First-principles data

DFT-LDA run on Ti₂RhPtGa₂ in P6̄m2, +1.6% biaxial strain parallel to (0001) finished: calculated band-gap energy = 0.00 eV
PBEsol+D3(BJ)+SOC run on B8 BaO, uniaxial [11̄00] strain of +2.4%, laterally clamped finished: lowest q = 0 optical phonon frequency ν_opt (minus sign if imaginary) = 82.59 1/cm
DFT-LDA run on ordered PbS₀.₇₅Te₀.₂₅ in C2/m finished: calculated band-gap energy = 0.44 eV
DFT (PBEsol) run on Ga₂SiTe in I4̄2d, uniaxial [001] strain of +1% finished: calculated smallest valence-to-conduction band gap at the same k-point = 0.883 eV
DFT (PBEsol) run on CsBi₂F₇ in Cmmm finished: calculated band-gap energy = 3.63 eV
DFT-LDA run on TaIrSi in F4̄3m (remark: doubtful) finished: total (electronic + ionic) dielectric constant = 25.3
HSE06 hybrid DFT run on ordered Sr₂Zn₀.₅Mg₀.₅ in P4/mmm finished: enthalpy of formation = -0.06 eV per atom
HSE06 hybrid DFT run on Au₂InAlS₂Se₂ in C2 finished: D_calc = 6.165 g/cm^3, average nearest-neighbour interatomic distance = 2.363 Å, lattice parameter along the a axis = 8.190 Å, length of lattice vector b = 11.56 Å, c = 5.861 Å, β angle of the conventional unit cell = 132.7 degrees
DFT-LDA run on Cd₃ZnS₃Se in R3m finished: directional harmonic mean hole mass ⟨1/m_h*⟩⁻¹ = 0.254 m_0, isotropic shear modulus μ (Hill approximation) = 21.10 GPa, VRH Young's modulus = 57.26 GPa, c11 = 100.4 GPa, c12 = 51.82 GPa
r2SCAN meta-GGA run on TaTi₂SiC₄ in P3m1, 4.5 GPa finished: volume per atom = 12.3 Å3/atom
r2SCAN meta-GGA run on CsYSnCl₆ in P312, -1.5% biaxial strain parallel to (0001) finished: E_strain = 1.295 meV per atom, mean biaxial stress (tension positive) = -0.370 GPa
HSE06+D3(BJ) run on orthorhombic CuGeO₃, uniaxial [010] strain of -0.5% (remark: not the ground state) finished: calculated band-gap energy = 3.43 eV; vs experiment: unstrained CuGeO3 (orthorhombic chain germanate, Pmma): band gap = 3.5 eV (optical absorption)